First-principles data

[r2SCAN with spin–orbit coupling] FeGa3 (space group P42/mnm), electrons (remark: The undoped crystal's own electrons and holes change the coefficient by 10 μV/K or more up to 10¹⁹ per cm³ at 600 K and up to 10²⁰ at 900 K, and the second set's often at heavier doping and lower temperature too. Those values hang on the gap, and on giving electrons and holes the same relaxation time. HSE06 gives these bands a gap of 0.94 eV): Seebeck coefficient (1e+18 cm⁻³ doping, 300 K) = -576 uV/K, Seebeck coefficient (1e+19 cm⁻³ doping, 300 K) = -379 uV/K, Seebeck coefficient (1e+20 cm⁻³ doping, 300 K) = -195 uV/K, Seebeck coefficient (1e+21 cm⁻³ doping, 300 K) = -99 uV/K
[r2SCAN with spin–orbit coupling] CaAgBi (space group P63/mmc), holes (remark: The undoped crystal's own electrons and holes change the coefficient by 10 μV/K or more up to 10²⁰ per cm³ at 300 K, up to 10²⁰ at 600 K and up to 10²⁰ at 900 K, and the second set's often at heavier doping and lower temperature too. Those values, of which some even have their sign reversed, hang on the overlap, and on giving electrons and holes the same relaxation time. r2SCAN can close a real gap. HSE06 gives these bands no gap): maximum power factor divided by relaxation time at 300 K = 1.1 ×10¹⁰ W/(m K² s), maximum power factor divided by relaxation time at 600 K = 4.1 ×10¹⁰ W/(m K² s), maximum power factor divided by relaxation time at 900 K = 8.6 ×10¹⁰ W/(m K² s)
[DFT (r2SCAN)] rhombohedral scandium indium oxide (ScInO₃) (space group R3̄): maximum phonon frequency = 672 cm^-1, frequency of the highest longitudinal optical (LO) mode at the Γ point = 672 cm^-1, phonon band center = 345 cm^-1, equivalent Debye temperature for the first phonon frequency moment = 663 K, width of the widest forbidden frequency range between phonon bands = 0 cm^-1, zero-point energy correction = 64.2 meV atom⁻¹
[DFT (r2SCAN)] Sr3Al2N4 (space group Pnna), at 600 K: lattice thermal conductivity along the a axis = 1.6 W/m-K, lattice thermal conductivity along the b axis = 3.7 W/m-K, lattice thermal conductivity along the c axis = 1.5 W/m-K
[DFT (r2SCAN)] BaWO4 (space group P21/c): high-frequency dielectric constant ε∞ = 3.98, ionic dielectric constant = 12.4, refractive index (RI) = 1.99, birefringence magnitude = 0.090, normal-incidence reflectance below the band gap = 0.110, electronic polarizability = 10.6 Å³ per formula unit [lab value: BaWO4 (I41/a): refractive index = 1.84]
[DFT (r2SCAN)] rhombohedral TlAsF₆ (space group R3̄): root mean square atomic displacement (Tl, ∥ c, 298 K) = 0.187 Å, rms vibrational amplitude of thallium in a direction perpendicular to c at 298 K = 0.181 Å, root mean square atomic displacement (As, ∥ c, 298 K) = 0.168 Å, rms vibrational amplitude of arsenic in a direction perpendicular to c at 298 K = 0.130 Å, root mean square atomic displacement (F, ∥ c, 298 K) = 0.217 Å, rms vibrational amplitude of fluorine in a direction perpendicular to c at 298 K = 0.179 Å
[hybrid DFT (HSE06)] rhombohedral sodium mercury phosphide (Na₄HgP₂) (space group R3̄m): high-frequency dielectric constant ε∞ = 5.18, refractive index (RI) = 2.28, birefringence magnitude = 0.567, normal-incidence reflectance below the band gap = 0.152, electronic polarizability = 25.0 Å³ per formula unit
[DFT (r2SCAN)] MnP-type NiGe: maximum phonon frequency = 284 cm^-1, phonon band center = 185 cm^-1, equivalent Debye temperature for the first phonon frequency moment = 355 K, width of the widest forbidden frequency range between phonon bands = 0 cm^-1, zero-point energy correction = 34.5 meV atom⁻¹, specific isochoric heat capacity cv at T = 298 K = 0.354 J/g·K